Computed values

r²SCAN+D4 gives hexagonal Hg2 La1 in P6/mmm an energy of formation of -0.60 eV per atom.

HSE06 predicts that trigonal Ca4 O9 Ta2 in P-3c1 has an energy of formation of -3.15 eV per atom.

r²SCAN predicts that O3-NaScO2 in R-3m has a bulk modulus of 115 GPa.

r²SCAN predicts that Fe5Ni4 in I4/mmm has a net moment of 1.87 μB per atom.

r²SCAN gives a (110) slab of orthorhombic Er6 Ni2 Sn1 in Immm (spin-unpolarized) a surface energy of 1.09 J/m².

Boltzmann equation in r²SCAN, with Li's mass set to 23 predicts that chalcopyrite lithium indium telluride (temperature: 300, mass of: Li, mass: 23.0) has a share of the lattice thermal conductivity that is tunnelling between modes at 300 K by the Boltzmann equation in r2SCAN, with one element's mass changed of 1.78 %, a share of the heat-carrying phonons' scattering that is by four-phonon collisions at 300 K by the Boltzmann equation in r2SCAN, with one element's mass changed of 24.3 %, a free path beyond which half of the heat is carried at 300 K by the Boltzmann equation in r2SCAN, with one element's mass changed of 122.5 nm, a lattice thermal conductivity along a at 300 K by the Boltzmann equation in r2SCAN, with one element's mass changed of 4.03 W/(m K), a lattice thermal conductivity along b at 300 K by the Boltzmann equation in r2SCAN, with one element's mass changed of 4.03 W/(m K) and a lattice thermal conductivity along c at 300 K by the Boltzmann equation in r2SCAN, with one element's mass changed of 5.72 W/(m K).

r²SCAN gives V4SiN3 in Cmcm a root-mean-square Fermi velocity of 1.70 10⁵ m/s, a plasma frequency along a of 2.31 eV, a plasma frequency along b of 1.68 eV and a plasma frequency along c of 2.08 eV.

r²SCAN+rVV10 predicts that YBi3S6 in P21/m has a density of 6.02 g/cm³, an energy above competing phases of 19 meV/atom and a cohesive energy of 3.97 eV/atom.

r²SCAN predicts that orthorhombic Se4 Sn3 Sr1 in Cmmm has an energy of formation of -0.87 eV per atom.

HSE06 predicts that orthorhombic strontium yttrium oxide in Pnma has a calculated band gap of 5.33 eV. In the lab, it shows a band gap of 6.1 eV (vacuum-ultraviolet reflectance).

r²SCAN gives tetragonal PZT 50/50 in I4mm a volume of 13.6 Å³ per atom.

r²SCAN gives orthorhombic Hf1 P1 Ti2 in Cmcm a volume of 16.6 Å³ per atom.

isotropic Eliashberg theory in PBEsol gives AlB2-type NbB2 in P6/mmm a superconducting temperature by isotropic Eliashberg theory of 8.6 K. Experimentally, it has a superconducting temperature of 5.2 K (AlB2 type).

r²SCAN+rVV10 predicts that rhombohedral Bi1 Cd1 Sb1 Sn1 in R3m has an energy of formation of 0.09 eV per atom.

r²SCAN+U with independent particles and HSE06's gap gives monoclinic Fe2 O5 P1 in C2/c (gap: HSE06, wavelength: 589, thickness: 200) a spread of the onset of absorption between polarisations of 1.72 eV, an absorption coefficient at 589 nm of 1.92 per μm, a limiting solar efficiency of a film 200 nm thick of 18.9 % and an electronic permittivity by independent particles of 6.19.

r²SCAN+rVV10 gives a (021) slab of monoclinic S5 Sn6 in C2/m a surface energy of 0.28 J/m².